{"formula": "Ca3Mn2O5", "sg": "Immm, no. 71", "xc": "PET-OMat-S (machine-learned potential)", "volume [Å³ per atom]": 12.9}
{"formula": "Sn6SiC", "sg": "P3m1, no. 156", "case": "+1.5% biaxial strain in the (0001) plane, other dimensions held", "xc": "r²SCAN", "lowest optical phonon at the zone centre (negative if imaginary) [cm⁻¹]": 30.18}
{"formula": "MgAgGaS3", "sg": "Cm", "xc": "r²SCAN", "theoretical band gap [eV]": 1.39}
{"formula": "tetragonal zircon bismuth vanadate", "sg": "I41/amd, no. 141", "xc": "WC", "volume [Å³ per atom]": 14.5, "measured": "volume = 14.63 Å³/atom (diffraction)"}
{"formula": "CsNaH4N2", "sg": "Pm, no. 6", "xc": "PBEsol", "mean distance from the Na site to its 5 nearest neighbours [Å]": 2.369}
{"formula": "CrB-type YGe", "sg": "Cmcm", "case": "+0.8% biaxial strain in the (001) plane", "xc": "HSEsol", "remark": "without LO-TO splitting", "highest zone-center phonon frequency [cm⁻¹]": 213}
{"formula": "V4GeSiN2", "sg": "P-6m2, no. 187", "xc": "N12", "theoretical band gap [eV]": 0.00}
{"formula": "α-PbBiVO5", "case": "at 2.5 GPa", "xc": "PBEsol", "theoretical band gap [eV]": 2.53}